Computed values

[r2SCAN+D3(BJ)] triclinic C₁₀H₈Cl₂AgI₂N₂ (space group P1̄): a-axis length = 4.036 Å, unit cell dimension b = 8.422 Å, c-axis lattice parameter = 10.21 Å, mass per unit volume = 2.860 g cm⁻³, mean NN distance = 1.365 Å, shortest Cl nearest-neighbour distance = 2.485 Å
[r²SCAN] Sn4HgSeTe4 (space group I4mm): a-axis length = 4.378 Å, c-axis lattice parameter = 31.98 Å, mass per unit volume = 6.854 g cm⁻³, mean NN distance = 3.031 Å, shortest Te nearest-neighbour distance = 3.081 Å, longest Te–X distance (X = first-shell neighbor) = 3.493 Å
[GGA-PBEsol] orthorhombic UB₂C: a-axis length = 5.982 Å, unit cell dimension b = 3.439 Å, c-axis lattice parameter = 4.067 Å, mass per unit volume = 10.78 g cm⁻³, mean NN distance = 1.737 Å; vs experimental value: a = 6.034, b = 3.518, c = 4.107 Å (powder diffraction, on the paper's own axes)
[r2SCAN+D3(BJ)] monoclinic C₁₀H₄Br₄N₂ (space group Cc), 4 GPa: a-axis length = 7.392 Å, unit cell dimension b = 19.46 Å, c-axis lattice parameter = 7.651 Å, mass per unit volume = 3.116 g cm⁻³, mean NN distance = 1.343 Å, shortest Br nearest-neighbour distance = 1.889 Å; vs experimental value: C10H4Br4N2 (Cc): a = 8.111, b = 20.376, c = 8.266 Å (110 K, X-ray diffraction, on the paper's own axes)